## Co3NiGeSi3 in Pm
GGA-PBEsol results
remark: doubtful: the cell and its end members may not have kept one structure
Ni₄GeSi₃–Co₄GeSi₃ mixing energy (Pm endmembers as reference): -11.46 meV atom⁻¹

## TaNbO5 in P2/m, As substituting for O (site 5 of 6), 10% As
HSE results
remark: doubtful
calculated largest gap near EF: 0.552 eV
net μ_spin per cell: 0.500 μ_B
max. atomic spin moment ms: 0.186 μ_B

## Zr₃SnS₈ in P3̄m1, freestanding sheet, N = 3 layers
optB86b-vdW results
remark: doubtful
density of electronic states g(E) within roughly 0.2 eV on either side of the Fermi level: 0.084 states/eV per atom

## C in Fmmm, freestanding sheet, N = 2 layers
HSE results
vacuum work function: 4.29 eV
experiment: C (graphene monolayer, P63/mmc): work function 4.63 eV (monolayer, ultraviolet photoelectron spectroscopy)

## MgZnSe2 in P3m1, (11-20) surface, 4.1 Å film
DFT-LDA results
remark: doubtful: it includes the strain energy of another functional's geometry
surface energy per unit area: 0.50 J/m²

## TiVSi₄ in Amm2, (010) slab, 3.5 Å thick film
GGA-PBE results
vacuum work function: 4.56 eV

## AlBNSb in P3m1, (112̄0) slab, 5.1 Å thick film
GGA-PBEsol results
remark: doubtful: the gap is so narrow that the bands may be crossed or inverted
calculated smallest valence-to-conduction band gap at the same k-point: 0.542 eV

## In₄AlAs₂Sb₃ in Cm, neutral Al self-interstitial, 30-atom supercell, referenced to the pure elements
GGA-PBE results
remark: doubtful: it includes the strain energy of another functional's geometry
formation energy E_f: 1.85 eV

## Ta₂NbC₃ in Immm, (010) slab, 6.7 Å thick film
DFT-LDA results
vacuum work function: 3.73 eV

## W, (110) slab, 11.2 Å thick film
PW91 results
vacuum work function: 4.86 eV
experiment: work function 5.25 eV ((110) face, clean surface before Cs exposure)

## WTiC₂ in R3̄m, (101̄0) slab, 3.5 Å thick film
GGA-PBE results
average nearest-neighbor distance ⟨dNN⟩: 2.050 Å
slab thickness d between the centres of the outermost atoms: 2.556 Å
shortest interatomic distance d_min: 2.008 Å

## Hf₄Se₄Te₃S in P3m1, freestanding sheet, 1L nanosheet
DFT-LDA results
remark: doubtful: it includes the strain energy of another functional's geometry
ΔHf: -1.11 eV/atom

## YHfNi₄ in F4̄3m
GGA-PBEsol results
atomic volume: 14.0 Å^3/atom

## zinc blende MgSe in F4̄3m, (110) slab, 8.4 Å thick film
HSE06@PBE results
calculated band gap: 3.73 eV
experiment: bulk MgSe (zinc blende, F-43m): band gap 4.05 eV (300 K)

## CuInSe₂ in P4̄m2
r²SCAN results
a-axis lattice constant: 4.124 Å
cell length c: 5.783 Å

## NaBiAsBr in R3m
r²SCAN+D3(BJ) results
a-axis lattice constant: 4.113 Å
cell length c: 22.83 Å